| compound | space group | case | theory | remark | result | observed |
|---|---|---|---|---|---|---|
| RhIrAl₄ | P4/mmm, #123 | Ru at the Rh position, 1/4 substitution | r²SCAN | - | length of lattice vector a 4.243 Å; unit-cell parameter c 5.597 Å; average nearest-neighbor distance at the 10-coordinate dopant site 2.587 Å; change in average atomic volume 0.020 % | - |
| Pd₂In₃ | P3̄m1, #164 | Y at the Pd position, 5.56% Y-doped | r²SCAN | - | length of lattice vector a 4.608 Å; unit-cell parameter c 5.581 Å; average nearest-neighbor distance at the 11-coordinate dopant site 3.039 Å; change in average atomic volume 2.844 % | - |
| FeCo6Pd | P3m1 | - | PBEsol | - | length of lattice vector a 2.515 Å; unit-cell parameter c 16.26 Å; density 9.616 g/cm3; mean NN distance 2.438 Å; minimum atomic pair distance r_min 2.407 Å | - |
| full-Heusler FeCo₂Ge | - | Pb at the Fe position, 1/8 substitution | r²SCAN | - | length of lattice vector a 5.767 Å; average nearest-neighbor distance at the 8-coordinate dopant site 2.593 Å; change in average atomic volume 3.378 % | - |
| ordered In₀.₂₅Ga₀.₇₅P | Amm2, #38 | Ge at the P position (next to 4 Ga), 1/16 substitution | r²SCAN | - | length of lattice vector a 3.945 Å; cell parameter along the b axis 7.847 Å; unit-cell parameter c 11.24 Å; average nearest-neighbor distance at the 4-coordinate dopant site 2.459 Å; change in average atomic volume 0.737 % | - |
| Lu5Rh3 | P63/mcm | - | r²SCAN | - | length of lattice vector a 8.054 Å; unit-cell parameter c 6.094 Å | - |
| Pd₇AlGe₂ | I4/mmm, #139 | - | r²SCAN | - | length of lattice vector a 4.001 Å; unit-cell parameter c 19.49 Å; density 9.763 g/cm3; mean NN distance 2.541 Å; minimum atomic pair distance r_min 2.482 Å | - |
| V₆RhGa | Pm3̄, #200 | Au at the Rh position, 1/4 substitution | r²SCAN | - | length of lattice vector a 4.760 Å; average nearest-neighbor distance at the 12-coordinate dopant site 2.698 Å; change in average atomic volume 0.892 % | - |
| Mg₂ScNi₉ | R3̄m, #166 | Cd at the Mg position, 1/6 substitution | r²SCAN | - | length of lattice vector a 4.742 Å; unit-cell parameter c 23.40 Å; average nearest-neighbor distance at the 15-coordinate dopant site 2.828 Å; change in average atomic volume 0.313 % | - |
| eta-Mn₃N₂ | - | - | r²SCAN | not the ground state | length of lattice vector a 2.930 Å; unit-cell parameter c 12.06 Å; density 6.184 g/cm3; mean NN distance 1.994 Å; minimum atomic pair distance r_min 1.942 Å | a = 2.974, c = 12.126 Å (tetragonal) |
| In₇AlAs₅Sb₃ | Pm, #6 | - | r²SCAN | - | length of lattice vector a 7.630 Å; cell parameter along the b axis 4.405 Å; unit-cell parameter c 14.58 Å | - |
| CsBaIrH₆ | F4̄3m, #216 | - | r²SCAN | - | length of lattice vector a 8.378 Å | - |
| Mn8BeSn15 | Imm2 | - | PBEsol | - | length of lattice vector a 9.124 Å; cell parameter along the b axis 10.59 Å; unit-cell parameter c 9.146 Å | - |
| BeTl2GeTe4 | I-42m | Al substituting for Be, 1 in 4 | r²SCAN | - | length of lattice vector a 8.587 Å; unit-cell parameter c 6.712 Å; average nearest-neighbor distance at the 4-coordinate dopant site 2.646 Å; change in average atomic volume 1.266 % | - |
| TaIr | Pmma, #51 | - | r²SCAN | - | length of lattice vector a 13.79 Å; cell parameter along the b axis 2.858 Å; unit-cell parameter c 4.825 Å; density 19.55 g/cm3; mean NN distance 2.765 Å; minimum atomic pair distance r_min 2.753 Å | a = 13.661, b = 2.83, c = 4.803 Å (diffraction, on the paper's own axes) |
| La3Se4 | I-43d | P substituting for Se, 12.5% P | r²SCAN | - | length of lattice vector a 9.087 Å; average nearest-neighbor distance at the 9-coordinate dopant site 3.194 Å; change in average atomic volume -0.583 % | - |
| CoMn₂TiO₆ | R3, #146 | Sn at the Mn position (site 1 of 2), 1/8 substitution | r²SCAN | - | length of lattice vector a 5.063 Å; average nearest-neighbor distance at the 6-coordinate dopant site 2.060 Å; change in average atomic volume 2.644 % | - |
| Ba₄LaRu₃O₁₂ | R3̄m, #166 | Ir at the Ru position (site 1 of 2), 1/6 substitution | r²SCAN | not the ground state | length of lattice vector a 5.933 Å; unit-cell parameter c 29.94 Å; average nearest-neighbor distance at the 6-coordinate dopant site 2.031 Å; change in average atomic volume 0.178 % | - |
| Li₂CoSnS₄ | Pc, #7 | Zn at the Li position (site 2 of 2), 1/8 substitution | r²SCAN | - | length of lattice vector a 6.358 Å; unit-cell parameter c 10.12 Å; average nearest-neighbor distance at the 4-coordinate dopant site 2.363 Å; change in average atomic volume -0.676 % | - |
| LaRh₆Ge₃As | P6̄m2, #187 | Pb at the Ge position, 1/9 substitution | r²SCAN | - | length of lattice vector a 7.209 Å; unit-cell parameter c 3.924 Å; average nearest-neighbor distance at the 6-coordinate dopant site 2.687 Å; change in average atomic volume 2.051 % | - |
| ZrTi₂N | Cmmm, #65 | Nb at the Ti position, 1/18 substitution | r²SCAN | - | length of lattice vector a 4.667 Å; cell parameter along the b axis 8.506 Å; unit-cell parameter c 3.060 Å; average nearest-neighbor distance at the 2-coordinate dopant site 2.112 Å; change in average atomic volume 0.282 % | - |
| KLiCu₂Br₄ | I222, #23 | - | HSE06 | - | length of lattice vector a 6.824 Å; cell parameter along the b axis 8.049 Å; unit-cell parameter c 8.582 Å; density 3.472 g/cm3; mean NN distance 2.472 Å; minimum atomic pair distance r_min 2.283 Å | - |
| BaCuZnAl | R3m, #160 | Cd at the Al position, 1/8 substitution | r²SCAN | - | length of lattice vector a 4.377 Å; unit-cell parameter c 17.54 Å; average nearest-neighbor distance at the 6-coordinate dopant site 2.631 Å; change in average atomic volume 1.012 % | - |
| Ca2Ta2O7 | Fd-3m | Na substituting for Ca, 1 in 8 | r²SCAN | - | length of lattice vector a 10.43 Å; average nearest-neighbor distance at the 2-coordinate dopant site 2.354 Å; change in average atomic volume 0.026 % | - |